Calculated properties

compound & space group & system & experiment & functional & remark & result \\
\hline
RbCdPBr3Cl3 & P1 & - & - & DFT-HSE06 & doubtful & hole mass (harmonic mean over directions) 5.360 m_e \\
Sr$_6$ZrO$_8$ & Fm-3m, No. 225 & uniaxial [111] strain of +1.5% & - & DFT-r2SCAN & - & energy relative to the unstrained cell 1.737 meV/atom; uniaxial stress, positive in tension 2.146 GPa \\
Ca$_2$PF & Pmmn, No. 59 & - & - & B3LYP & - & calculated band gap 2.42 eV \\
GaAl$_5$N$_5$P & P3m1, No. 156 & +3% (0001) biaxial strain & - & WC & - & density of states within about 0.4 eV of the Fermi level 0.047 states/eV per atom \\
BaPtSnGe2 & I4mm & - & - & AM05 & - & density of states within about 0.2 eV of the Fermi level 0.369 states/eV per atom \\
TiAuAg2 & I4/mmm & - & - & DFT-PBEsol & - & net moment 0.09 μB/atom \\
B2 NiMn & - & uniaxial [001] strain of +3% & - & PET-OMat-S (machine-learned potential) & without LO-TO splitting & top optical phonon 245 cm-1 \\
SrAs$_2$Se$_4$ & P1, No. 1 & - & - & MS-PBEl & - & mean electron mass 0.39 m_e \\
LaAu$_4$In & F-43m, No. 216 & - & - & DFT-HSE06 & - & energy of formation -0.53 eV/atom \\
La$_3$Tl$_3$S$_3$TeSe$_2$ & Cm, No. 8 & shear strain of +3.6% between the [100] and [010] directions & - & DFT-r2SCAN & - & lowest optical phonon at the zone centre (negative if imaginary) 29.67 cm⁻¹; mean electronic relative permittivity 6.846; long-wavelength refractive index (mean over directions) 2.616 \\
Li2AcBSe2S2 & Fmm2 & - & - & DFT-PBEsol & - & bulk modulus 60 GPa \\
MgFe$_2$O$_3$ & C2/m, No. 12 & - & - & PBEsol+DMFT & not the ground state & largest lasting moment of a d shell in the paramagnet 3.840 μB; largest instantaneous moment of a d shell 3.860 μB \\
AgCuIn$_2$Se$_4$ & I-4, No. 82 & shear strain of +4.5% between the [001] and [100] directions & AgCuIn2Se4 (alloy, I-42d): band gap = 1.14 eV (film, optical absorption) & DFT (LDA) & - & calculated band gap 0.00 eV \\
Cs$_2$Li$_2$SeTe & P4mm, No. 99 & - & - & DFT-HSE06 & - & volume 32.3 Å³/atom \\
NaLiLaYTe$_4$ & P2/m, No. 10 & - & - & DFT-PBEsol & - & longitudinal speed of sound in a polycrystal 3.295 km/s; transverse speed of sound in a polycrystal 1.880 km/s; elastic Debye temperature 199.4 K \\
H$_2$HgNCl & Pmma, No. 51 & uniaxial [010] strain of +1% & - & DFT (LDA) & - & volume 13.8 Å³/atom \\
CuHg$_2$BS$_4$ & I-4, No. 82 & - & - & PET-OMAD-S (machine-learned potential) & - & elastic constant C44 36.32 GPa; Poisson's ratio (Hill average) 0.354; longitudinal speed of sound in a polycrystal 4.148 km/s; transverse speed of sound in a polycrystal 1.970 km/s; elastic Debye temperature 248.6 K \\
NiCu8 & I4/mmm & - & - & DFT-PBEsol & - & volume 11.2 Å³/atom \\
CoNi7 & Fm-3m & - & - & DFT-HSE06 & doubtful & lowest optical phonon at the zone centre (negative if imaginary) 158.6 cm⁻¹ \\
NiPdZn$_2$As$_2$ & P-4m2, No. 115 & uniaxial [100] strain of +1.5% & - & BEEF-vdW & - & calculated band gap 0.00 eV \\
MgPbSn$_2$Te$_4$ & P2/m, No. 10 & - & - & PET-OMAD-S (machine-learned potential) & - & lowest optical phonon at the zone centre (negative if imaginary) 29.77 cm⁻¹ \\
NiAlGe & F-43m, No. 216 & +2.4% uniaxial deformation along [110], cell otherwise fixed & - & SevenNet-l3i5 (machine-learned potential) & without LO-TO splitting & top optical phonon 268 cm-1 \\
RbScTe$_2$ & R-3m, No. 166 & +1% uniaxial deformation along [1-100], cell otherwise fixed & - & DFT-PBEsol & without LO-TO splitting & top optical phonon 231 cm-1 \\
Nb$_3$W$_3$Ge$_2$Si & P-62m, No. 189 & - & - & SCAN & - & calculated band gap 0.00 eV \\